First-principles data

| compound | space group | case | method | remark | result | observed |
|---|---|---|---|---|---|---|
| tetragonal perovskite KNbO3 | - | +2.4% [100] uniaxial strain | CHGNet 0.3.0+D3(BJ) (machine-learned potential) | - | ΔE vs. the undeformed cell 5.519 meV per atom; applied uniaxial stress (σ > 0 for tension) 5.668 GPa | - |
| Sc2TeSe | P3m1 | - | optB88-vdW | - | volume 25.3 Å³ per atom | - |
| ordered Ge0.5Si0.5P | P3m1 | P = 0.5 GPa | rVV10 | - | computed direct gap E_g,dir 1.151 eV | - |
| Mo2SSe3 | Pmn21 | -1.6% biaxial strain in the (001) plane | r2SCAN+D3(BJ) | - | orientationally averaged effective hole mass (harmonic average) 0.977 m0; ΔE vs. the undeformed cell 8.190 meV per atom; mean biaxial stress (tension positive) -4.077 GPa | - |
| GaSe | - | two-dimensional (2D) nanosheet | DFT (PBE) | - | mean in-plane stiffness (2D Young's modulus) 65.77 N/m | - |
| Ti3SiO8 | Cmmm | - | DFT (PBEsol) | - | heat of formation -3.02 eV/atom | - |
| PbGaSnH | P3m1 | - | MACE-MPA-0 (machine-learned potential) | without LO-TO splitting | highest optical phonon frequency at Γ 1265 cm⁻¹ | - |
| ScMn5Sn2C2 | I4/mmm | - | PW91 | - | net magnetization 1.56 Bohr magnetons per atom | - |
| Pt2ZnSn | F-43m | - | DFT (PBEsol) | - | average DOS within approximately ±0.2 eV of the Fermi level 0.496 states/eV per atom; ⟨v_F⟩ 6.831 10⁵ m/s | - |
| Co2P | Pnma | +2.4% biaxial strain in the (100) plane | PET-OMat-S (machine-learned potential) | - | ΔE vs. the undeformed cell 10.68 meV per atom; mean biaxial stress (tension positive) 6.568 GPa | - |
| CsRbSiBrI5 | Imm2 | - | HSE06@PBE | - | computed energy gap 1.05 eV | - |
| ordered Ba0.5Sr0.5HfO3 | P4/mmm | - | DFT (PBE) | - | volume 14.6 Å³ per atom | - |
| BiSbSe3 | Immm | - | PBEsol+D3(BJ) | doubtful: it includes the strain energy of another functional's geometry | heat of formation -0.07 eV/atom | - |
| Mn2Ir3Au3 | P-4m2 | - | PW91 | - | computed energy gap 0.00 eV | - |
| Zr2TiGeO8 | Cm | (010) plane strained biaxially by -1.2% | r2SCAN meta-GGA | doubtful | orientationally averaged effective hole mass (harmonic average) 3.125 m0 | - |
| SrHfO3 | P4mm | - | HSE06 hybrid DFT | - | computed direct gap E_g,dir 5.699 eV | SrHfO3 (Pnma): band gap 6.1 eV (film, spectroscopic ellipsometry) |
| In4GaSb5 | R3m | - | DFT (PBE) | doubtful | average DOS within approximately ±0.2 eV of the Fermi level 0.031 states/eV per atom | - |
| MoTe2 | - | two-dimensional (2D) nanosheet | MS2 | - | orientationally averaged effective hole mass (harmonic average) 0.673 m0 | - |
| ordered In0.25Ga0.75P | P-4m2 | - | PET-OMat-S+D3(BJ) (machine-learned potential) | - | incompressibility 76 GPa | - |
| ZrSiS | P4/nmm | - | DFT (PBE) | - | unit cell dimension a 3.551 Å; c-axis length 8.149 Å; crystallographic density D_x 4.891 g/cm^3; average nearest-neighbor distance 2.613 Å | a = 3.545, c = 8.058 Å (tetragonal PbFCl type, single crystal, 293 K, single-crystal X-ray diffraction), density 4.91 g/cm³ (tetragonal, directly measured density) |
| MnNi3O4 | P2/m | - | r2SCAN meta-GGA | - | maximum spin magnetic moment on a single atom 3.989 μ_B | - |
| Li2BiSbO6 | R3 | - | PET-MAD-S 1.6+D3(BJ) (machine-learned potential) | - | elastic modulus C44 102.6 GPa; isotropic Poisson ratio (VRH) 0.223; v_L (polycrystal) 6.033 km/s; v_t (polycrystal) 3.602 km/s; elastic Debye temperature θ_D 537.9 K | - |
| YScGaN3 | Imm2 | - | PW91 | doubtful: it includes the strain energy of another functional's geometry | heat of formation -1.14 eV/atom | - |
| ordered W0.5Mo0.5S2 | - | two-dimensional (2D) nanosheet | DFT (PBE) | - | electron affinity 4.15 eV | - |
| inverse perovskite Ti3AlN | - | - | LAK | - | computed energy gap 0.00 eV | - |
| ordered Sn0.5Ge0.5S0.5Se0.5 | - | two-dimensional (2D) nanosheet, biaxial in-plane strain ε = +2% | DFT-LDA | - | average nearest-neighbor distance 2.519 Å; thickness excluding van der Waals radii 2.600 Å; minimum first-shell coordination distance d_min of Sn 2.536 Å; largest Sn–ligand distance in the first coordination shell 2.789 Å | - |
| Fe5Co2Ni3 | P2/m | +1% [010] uniaxial strain | MEAM (force field) | - | ΔE vs. the undeformed cell 0.682 meV per atom; applied uniaxial stress (σ > 0 for tension) 1.884 GPa | - |
| Sn2HfZrO6 | P4/mmm | - | DFT (PBE) | - | computed direct gap E_g,dir 1.788 eV | - |
| BiIn | P4/mmm | - | SCAN | - | average DOS within approximately ±0.2 eV of the Fermi level 0.494 states/eV per atom | - |
| VN | P63/mmc | optimized from the NiAs prototype | DFT (PBE) | - | volume 8.7 Å³ per atom | VN (Fm-3m): volume 8.79 Å³/atom (diffraction) |
| B2NP | R3m | +1.5% biaxial strain in the (0001) plane, other dimensions held | GFN1-xTB (tight binding) | - | softest optical mode frequency at q = 0 (negative if unstable) 281.9 cm⁻¹ | - |
| WS2 | P42/mnm | - | r2SCAN meta-GGA | - | average DOS within approximately ±0.2 eV of the Fermi level 0.562 states/eV per atom | - |